PET-OMat-S (machine-learned potential) gives rhombohedral Lu-Fe-Co-Ni compound Lu₃Fe₂Co₆Ni [R3̄m, No. 166] an isotropic shear modulus μ (Hill approximation) of 44.92 GPa, a Young's modulus (Voigt–Reuss–Hill average) of 119.9 GPa, an elastic modulus C11 of 182.6 GPa, an elastic modulus C12 of 97.07 GPa, an elastic modulus C13 of 81.13 GPa and an elastic modulus C33 of 207.1 GPa.
PBE0 predicts that SrB6 [Pm-3m] (-0.75% uniaxial strain along [110]) has a theoretical VBM–CBM gap of 1.05 eV. Measurements on unstrained SrB6 (cubic hexaboride, Pm-3m) find a band gap of 1.15 eV (single crystal, ARPES).
GGA-PBEsol gives monoclinic Mg₂Mn₂S₃Se [Cm, No. 8] (+3% uniaxial strain along [001], other dimensions held) an electron effective mass m* of 1.47 m₀.
r²SCAN predicts that cubic LiLuNiGe (lithium lutetium nickel germanide) [F4̄3m, No. 216] has a theoretical lowest direct band-gap energy E_dir of 1.119 eV.
SOGGA predicts that AlGaO3 [C2/c] has a theoretical lowest direct band-gap energy E_dir of 3.084 eV. In experiments on AlGaO3 (alloy, R-3c), the band gap is 6.45 eV (film, XPS energy-loss onset).
GGA-PBEsol predicts that monoclinic Ta-W compound Ta₂W₅ [C2/m, No. 12] (+2% biaxial strain in the (001) plane) has an average volume per atom of 16.5 Å³ per atom.
SCAN gives LaHfBiO6 [P312] an electron effective mass m* of 0.59 m₀.
r²SCAN gives monoclinic In₃Al₂GaN₅As [Cm, No. 8] (-1% uniaxial strain along [010]) a theoretical VBM–CBM gap of 0.00 eV.
GW (G₀W₀@HSE06) gives tetragonal Sc₂MoO₆ (scandium molybdenum oxide) [I4̄2m, No. 121] a theoretical lowest direct band-gap energy E_dir of 5.605 eV.
DD-RSH-CAM predicts that cubic Ba₂GaVO₆ (barium gallium vanadium oxide) [Fm3̄m, No. 225] has a theoretical lowest direct band-gap energy E_dir of 3.788 eV.
HISS gives orthorhombic Na₃NbSe₂Te₂ [Fmm2, No. 42] a theoretical lowest direct band-gap energy E_dir of 1.699 eV and a m_h* (harmonic average over directions) of 0.488 m₀.
GGA-PBEsol gives cubic Fr₂AgCl₆ (francium silver chloride) [Fm3̄m, No. 225] a formation enthalpy of -1.02 eV per atom.
AM05 gives tetragonal CsK₂MnSe₄ (cesium potassium manganese selenide) [I4̄2m, No. 121] (spins parallel) a total magnetic moment per atom of 0.25 μ_B/atom.
revTPSS predicts that rhombohedral Na₂OsCl₆ (sodium osmium chloride) [R3̄, No. 148] has a total magnetic moment per atom of 0.22 μ_B/atom.
GAM predicts that orthorhombic Mg₃HgSe₂Te₂ [Amm2, No. 38] (remark: doubtful: it includes the strain energy of another functional's geometry) has a formation enthalpy of -0.45 eV per atom.
vdW-DF gives rhombohedral AsCl₃ [R3̄, No. 148] (at 6 GPa) (remark: without LO-TO splitting) a highest optical phonon frequency at Γ of 333 cm⁻¹.
WC gives tetragonal ordered Sr₀.₂Ca₀.₈Ag [P4/mmm, No. 123] a formation enthalpy of -0.29 eV per atom.
GGA-PBEsol predicts that orthorhombic Ga₅ScN₆ (gallium scandium nitride) [Pmm2, No. 25] (on the lattice of Ga5AlN6) has a Θ_D (elastic) of 547.7 K.
rMS-RPBEl predicts that tetragonal Ca-Ag-Al compound Ca₃Ag₂Al [P4/mmm, No. 123] has a formation enthalpy of -0.23 eV per atom.
PET-OMat-S (machine-learned potential) gives tetragonal Y-Cu-Zn-Ga compound YCuZnGa₂ [I4mm, No. 107] an average volume per atom of 17.9 Å³ per atom.
GGA-PBEsol predicts that V4CrS4 [I4/m] has a DOS near E_F (about ±0.2 eV) of 0.654 states/eV per atom.
SevenNet-l3i5 (machine-learned potential) gives orthorhombic Pd-Co-Cu compound PdCoCu₄ [Pmmm, No. 47] a wavenumber of the lowest-lying optical phonon at the Brillouin zone centre (negative if imaginary) of 63.58 cm⁻¹.
PET-OMat-S+D3(BJ) (machine-learned potential) gives monoclinic H₆InGaN₂F₆ [Cm, No. 8] (+2% biaxial strain in the (001) plane) an energy relative to the unstrained structure of 1.384 meV per atom and a mean biaxial stress (tension positive) of 1.053 GPa.
HSE06 predicts that monoclinic Ge₂S₂SeTe [Cm, No. 8] has a theoretical VBM–CBM gap of 0.00 eV.